Q: What does PBEsol give for MgZn₇S₆Se₂ [No. 156] (under biaxial strain of -1.5% in the (0001) plane)?
A: The calculated band gap is 1.50 eV.

Task: estimate the revPBE result for Cu₃TeS₃Cl [No. 160].
Answer: calculated band gap 0.75 eV

Q: What does RPBE give for NiAgIn₄ [No. 97] (under biaxial strain of -0.5% in the (001) plane)?
A: The calculated band gap is 0.00 eV.

Task: estimate the PBEsol result for Ti₅ZrN₆ [No. 164].
Answer: calculated band gap 0.00 eV

Q: What does HSE06@PBE give for Ge₃Si₃N₈ [No. 6] (under biaxial strain of -0.75% in the (001) plane)?
A: The calculated band gap is 4.99 eV.

Task: estimate the optB88-vdW result for 4H-SnS2 [P63mc].
Answer: calculated band gap 0.99 eV
Experiment gives it a band gap of 2.22 eV (4-layer polytype, optical absorption).

Task: estimate the PBEsol0 result for In6SbAs2P3 [P31m] (+2% biaxial strain in the (0001) plane, other dimensions held).
Answer: calculated band gap 0.54 eV

Q: What does PBEsol give for cubic GaSb (remark: doubtful: the gap is so narrow that the bands may be crossed or inverted)?
A: The calculated band gap is 0.07 eV.
When it is measured, the band gap is 0.67 eV (zincblende, 300 K).

Q: What does PBE0 give for Sc₃In₂N₅ [No. 139] ((001)-plane biaxial strain: -3%, cell clamped out of plane)?
A: The calculated band gap is 1.88 eV.

Q: What does PBEsol give for CoTiF₆ [No. 225] ((001)-plane biaxial strain: -4.5%, cell clamped out of plane) (remark: not the ground state)?
A: The calculated band gap is 0.00 eV.

Task: estimate the HSE06@PBE result for a 2D form of HfPt₂SSe₅ (uniaxial Δa/a_0 = +1%, with a the shortest lattice vector).
Answer: calculated band gap 1.40 eV

Q: What does PBE give for a 2D form of TlGaSSe?
A: The calculated band gap is 0.49 eV.

Q: What does GLLB-SC give for Cs₂HgF₄ [No. 139] (P = 2 GPa)?
A: The calculated band gap is 4.11 eV.

Task: estimate the PBE result for MnLi [No. 221] (lattice fixed to that of MnV).
Answer: calculated band gap 0.00 eV

Q: What does PBEsol give for Ta₃CN₂ [No. 38] (under biaxial strain of +1% in the (010) plane)?
A: The calculated band gap is 0.00 eV.

Task: estimate the PBE result for a 2D form of BP.
Answer: calculated band gap 0.91 eV

Task: estimate the PBE0 result for ScCu₂AlO₄ [No. 164].
Answer: calculated band gap 4.07 eV

Task: estimate the r2SCAN+D4 result for senarmontite (Sb₂O₃) (under biaxial strain of +0.5% in the (001) plane).
Answer: calculated band gap 3.42 eV
As measured, unstrained Sb2O3 (Fd-3m) has an optical gap of 4.0 eV (roughly, for indirect transitions, at an unstated temperature, by optical measurements).

Q: What does HSE06@PBE give for SnGe₂SiO₈ [No. 65] (uniaxially strained by -1.5% along [100], zero transverse strain)?
A: The calculated band gap is 3.85 eV.

Q: What does HSE06+D3(BJ) give for LaYTa₂S₈ [No. 8]?
A: The calculated band gap is 0.98 eV.

Task: estimate the PBEsol result for InGaP₂ [No. 156].
Answer: calculated band gap 0.61 eV
Experimentally, InGaP2 (phase not stated) has a band gap of 1.83 eV (p-type layer in tandem cell).

Q: What does HSE06+D3(BJ) give for MgZnO₂ [No. 166] (uniaxially strained by -1% along [112̄0])?
A: The calculated band gap is 4.04 eV.
In the lab, Mg0.5Zn0.5O (alloy) shows a band gap of 4.5 eV (film).

Task: estimate the HSE06@PBE result for Li₂SnN₂ [No. 164] (uniaxially strained by +1.5% along [0001]).
Answer: calculated band gap 3.03 eV

Task: estimate the PBE result for RuNi₂Si₆ [No. 139].
Answer: calculated band gap 0.00 eV